DFT results

With r2SCAN meta-GGA, we obtain for PtPd14Bi in Amm2 a lattice parameter a of 9.134 Å, a b-axis lattice constant of 5.651 Å and a c lattice constant of 9.613 Å. With r²SCAN+rVV10, we obtain for a neutral Cu vacancy (site 2 of 2) in Ni3Cu4 in I4/mmm (35-atom cell, Ni-rich) (remark: doubtful: it includes the strain energy of another functional's geometry) an E_f of 1.6 eV. Calculations on the P_{S} defect in ullmannite-type IrSbS (on 1 of 8 sublattice sites) with GGA-PBEsol yield a substitution energy E_sub of 0.6 eV. With vdW-DF-C09, we obtain for a (0 0 1) slab of LaNiAu2 in Cmcm (7.5 Å thick film) (remark: doubtful: it includes the strain energy of another functional's geometry) a surface energy of 1.8 J/m^2. With MACE-MPA-0 (machine-learned potential), we obtain for Pb3Sn3SeTe5 in P2/m a formation energy per atom of -0.4 eV atom⁻¹. With r2SCAN meta-GGA, we obtain for CuAuIn4 in I422 a cell volume per atom of 21 A^3/atom. Calculations on the Ni_{Ru} defect (next to 3 Ir and 9 Ru) in Ru3Ir in P-6m2 (on 1 of 27 sublattice sites) with GGA-PBEsol yield a near-Fermi-level density of states (DOS, window half-width ≈ 0.4 eV) of 0.853 states/eV per atom. Calculations on a (0 1 0) slab of SrCuInS3 in P2_1/m (7.8 Å thick film) with r²SCAN+D3(BJ)-ATM yield a valence band maximum below the vacuum level of 5.0 eV. With HSE12s, we obtain for the (110) surface of GaAsO4 in C2221 (10.0 Å film) a calculated direct gap Eg,dir of 5.289 eV. With DFT-LDA, we obtain for MoRuGe4 in P2_1/m (remark: doubtful: it includes the strain energy of another functional's geometry) a formation energy per atom of -0.2 eV atom⁻¹. Calculations on Cd2SeTe in P4/nmm with GGA-PBEsol yield a cell volume per atom of 25 A^3/atom. Calculations on a (11-20) slab of Na2TiTeO6 in R-3 (10.8 Å thick film) with N12 (remark: doubtful: it includes the strain energy of another functional's geometry) yield a surface energy of 0.9 J/m^2. With r2SCAN meta-GGA, we obtain for the neutral Ca_{Ag} defect in Ca2Ag in Pnma (calculated in a cell of 24 atoms) a near-Fermi-level density of states (DOS, window half-width ≈ 0.4 eV) of 0.821 states/eV per atom. Calculations on barium metatitanate (BaTiO3) in C222_1 with MS-B86bl (remark: doubtful: it includes the strain energy of another functional's geometry) yield a formation energy per atom of -3.0 eV atom⁻¹. Experiment gives BaTiO3 (P4mm) a formation enthalpy of -1660 kJ/mol (298 K, Barin's thermochemical tables). Calculations on NiAgCuAl4 in Pm with GGA-PBEsol yield a formation energy per atom of -0.1 eV atom⁻¹. With BLYP, we obtain for a neutral Ca vacancy in CaNiSb2 in P4/nmm (32-atom cell) a near-Fermi-level density of states (DOS, window half-width ≈ 0.4 eV) of 0.577 states/eV per atom. With HSE06 hybrid DFT, we obtain for the neutral O_{i} defect in In5AlN5As in P1 (calculated in a cell of 24 atoms) a near-Fermi-level density of states (DOS, window half-width ≈ 0.4 eV) of 0.046 states/eV per atom. With r2SCAN meta-GGA, we obtain for the (001) surface of Ti5Ru6Al in Immm (19.3 Å film) a near-Fermi-level density of states (DOS, window half-width ≈ 0.2 eV) of 0.369 states/eV per atom. Calculations on a (11-20) slab of MgLaPt4Al2 in R-3m (8.6 Å thick film) with HSE06 hybrid DFT (remark: doubtful: it includes the strain energy of another functional's geometry) yield a surface energy of 1.4 J/m^2. With HISS, we obtain for a thin (010)-oriented layer of MgCd4Se5 (approx. thickness: 9 Å, orientation: {110} (parent cubic basis), substitution: Te for outermost Se) a calculated direct gap Eg,dir of 2.530 eV. With DD-r²SCANH, we obtain for a neutral Ta vacancy in La2TaN3O in Immm (35-atom cell) a calculated widest band gap in the vicinity of the Fermi level of 0.594 eV, a calculated occupied-unoccupied gap of 0.240 eV, a total spin moment per cell of 1 μB and a largest atomic spin magnetic moment of 0.755 μB. Calculations on RbMnVBr6 in P312 with GGA-PBEsol yield a near-Fermi-level density of states (DOS, window half-width ≈ 0.4 eV) of 0.485 states/eV per atom, a DOS spin polarization near EF of 100 % and a largest atomic spin magnetic moment of 4.375 μB. Calculations on a (0 1 0) slab of Hg3STe2 in Imm2 (6.7 Å thick film) with HSEsol yield a CBM depth below vacuum of 4.1 eV. With B3LYP, we obtain for LuOCl in C2/m a calculated band gap of 6.4 eV.